Computed values

CuMg14CoO16 (Pmmm, no. 47) by r2SCAN+U -> volume 9 Å³ per atom
VCrCoPt (Pmmm) by r2SCAN -> volume 13 Å³ per atom
Rb2SrI3Br (Immm, no. 71) by r2SCAN+rVV10 -> volume 49 Å³ per atom
K2CuF8 (C2/m, no. 12) by r2SCAN -> volume 15 Å³ per atom
Y3InO (Ama2, no. 40) by r2SCAN+rVV10 -> volume 25 Å³ per atom
Mo2CoIr (Pmm2, no. 25) by r2SCAN -> volume 14 Å³ per atom
TiCoCu (I4mm, no. 107) by r2SCAN -> volume 13 Å³ per atom
La3Ni7Ga4 (C2/m, no. 12) by r2SCAN -> volume 17 Å³ per atom
Sm(HSeO3)(SeO3)·2H2O (P2_12_12_1, no. 19) by r2SCAN+rVV10 -> volume 12 Å³ per atom; vs measured: volume = 12.03 Å³/atom (293 K, diffraction)
K4TlCe3Se8 (R-3m, no. 166) by r2SCAN+rVV10 -> volume 31 Å³ per atom
YInGe2 (P4/mmm) by r2SCAN -> volume 21 Å³ per atom
Ta3VSe6 (P6322) by r2SCAN -> volume 20 Å³ per atom
BaSrCuZn (R3m, no. 160) by r2SCAN+rVV10 -> volume 35 Å³ per atom
Sc2MgHf (R3m, no. 160) by r2SCAN -> volume 24 Å³ per atom
CdSnSbAs (Cc, no. 9) by r2SCAN+rVV10 -> volume 31 Å³ per atom
Y5GeSe4 (I4/m) by r2SCAN -> volume 24 Å³ per atom